Computed values

## hexagonal Tb3CuGeO7 [P6_3]
r2SCANh results
remark: 4f levels left out
calculated VBM–CBM gap: 3.23 eV

## hexagonal Ba3GeN3H [P-6m2]
HSE06 hybrid DFT results
calculated VBM–CBM gap: 0.83 eV

## triclinic Ca2VN3 [P-1]
G0W0 with spin-orbit coupling results
calculated VBM–CBM gap: 2.59 eV

## monoclinic RbTaO3 [C2/m]
GW (G₀W₀@r2SCAN) results
calculated VBM–CBM gap: 5.85 eV

## rhombohedral CsTl7 [R-3m]
r2SCAN meta-GGA results
calculated VBM–CBM gap: 0.00 eV

## half-Heusler MnCuSb
r2SCAN meta-GGA results
calculated VBM–CBM gap: 0.00 eV
measured: band gap 0 eV (a metal, no gap)

## Ga2O3 [Pbcn]
HSE06 hybrid DFT results
calculated VBM–CBM gap: 4.30 eV
measured: Ga2O3 (phase not stated): band gap 4.8 eV (native surface oxide on Ga)

## triclinic LuInGa2O6 [P-1], start: r²SCAN
GW (G₀W₀@r2SCAN) results
calculated VBM–CBM gap: 4.63 eV

## rhombohedral Hg3(BO3)2 [R-3c]
DD-r2SCANH with spin-orbit coupling results
calculated VBM–CBM gap: 5.12 eV

## Na3YF6 [P-1]
HSE06 hybrid DFT results
calculated VBM–CBM gap: 8.90 eV

## ZnP4O11 [P21/c]
r2SCAN meta-GGA results
calculated VBM–CBM gap: 5.78 eV

## tetragonal Ba7Mg [P4/mmm]
r2SCAN meta-GGA results
calculated VBM–CBM gap: 0.00 eV

## hexagonal LaMgGeH [P-6m2]
HSE06 hybrid DFT results
calculated VBM–CBM gap: 0.86 eV

## trigonal TbAlGeTe [P3m1]
HSE06 hybrid DFT results
remark: 4f levels left out
calculated VBM–CBM gap: 0.42 eV

## orthorhombic SrCa2Rh [Cmcm]
r2SCAN meta-GGA results
calculated VBM–CBM gap: 0.00 eV

## orthorhombic CsAgI2 [Cmcm]
HSE06 hybrid DFT results
calculated VBM–CBM gap: 3.24 eV

## monoclinic AuSnAs [Cc]
optB86b-vdW results
calculated VBM–CBM gap: 0.00 eV

## tetragonal Na2CdSe2 [I-42d]
r2SCAN+rVV10 results
calculated VBM–CBM gap: 1.84 eV

## orthorhombic Cs2Te3 [Cmc2_1]
HSE06 with spin-orbit coupling results
calculated VBM–CBM gap: 1.10 eV

## Zr3OsGa5 [P-62m]
DFT (PBEsol) results
calculated VBM–CBM gap: 0.00 eV

## rhombohedral AgMgCl3 [R-3]
vdW-DF3-opt2 results
calculated VBM–CBM gap: 2.98 eV

## rhombohedral LiScSe2 [R-3m], start: r²SCAN
GW (G₀W₀@r2SCAN) results
calculated VBM–CBM gap: 2.61 eV

## rhombohedral Hg3ZrTe2Br6 [R-3m]
HSE06 hybrid DFT results
calculated VBM–CBM gap: 3.26 eV

## triclinic NaC4N3 [P-1]
DD-r2SCANH results
calculated VBM–CBM gap: 7.21 eV

## tetragonal Cs2NaBiCl6 [I4/m]
HSE06 hybrid DFT results
calculated VBM–CBM gap: 4.72 eV
measured: Cs2NaBiCl6 (Fm-3m): optical gap 3.42 eV (UV-vis absorption)

## tetragonal ZrGeO4 [I4_1md]
r2SCAN meta-GGA results
calculated VBM–CBM gap: 2.70 eV

## orthorhombic NaCuS [Cmcm]
HSE06 hybrid DFT results
calculated VBM–CBM gap: 2.68 eV

## monoclinic Li14Cd4O9 [C2/m]
HSE06 hybrid DFT results
calculated VBM–CBM gap: 0.35 eV

## cubic RhTe2 [Fm-3m]
r2SCAN meta-GGA results
calculated VBM–CBM gap: 0.00 eV
measured: RhTe2 (phase not stated): band gap 0 eV (a metal, no gap)

## hexagonal TlZrN2 [P6_3/mmc]
r2SCAN meta-GGA results
calculated VBM–CBM gap: 0.00 eV

## tetragonal ordered In0.5Al0.5O [I-42d]
HSE06 hybrid DFT results
calculated VBM–CBM gap: 2.22 eV

## monoclinic KHoTi2O6 [Pm], no spin
r2SCAN meta-GGA results
remark: 4f levels left out
calculated VBM–CBM gap: 2.82 eV